ZrF4·3H2O (P-1): calculated and measured properties

Volume: calculated: r²SCAN+rVV10 8.91 Å³/atom | expt.: 9.37 Å³/atom (diffraction)
Density: calculated: r²SCAN+rVV10 2.94 g/cm³ | expt.: 2.792 g/cm³ (single crystal)